First-principles data

Calculations on orthorhombic MoTi (space group Imma) with r2SCAN yield a volume per atom of 16.0 A^3/atom.

Calculations on tetragonal Al4OsRe4 (space group I4/mmm) with r2SCAN yield a volume per atom of 14.0 A^3/atom.

With r2SCAN+rVV10, we obtain for trigonal Bi2In3 (space group P-3m1) a volume per atom of 31.5 A^3/atom.

With r2SCAN+U, we obtain for rhombohedral NiMgF6 (space group R-3) a volume per atom of 11.0 A^3/atom.

With r2SCAN, we obtain for trigonal Po2TeO6 (space group P-3m1) a volume per atom of 13.2 A^3/atom.

Calculations on Sc2Zr2MoTc7 (space group P3m1) with r2SCAN yield a volume per atom of 17.1 A^3/atom.

Calculations on LaCuSi (space group P-6m2) with r2SCAN+rVV10 yield a volume per atom of 21.2 A^3/atom. As measured, LaCuSi (P63/mmc) has a volume of 21.41 Å³/atom (diffraction).

With r2SCAN, we obtain for orthorhombic NiW3Hf2Si3 (space group Amm2) a volume per atom of 15.1 A^3/atom.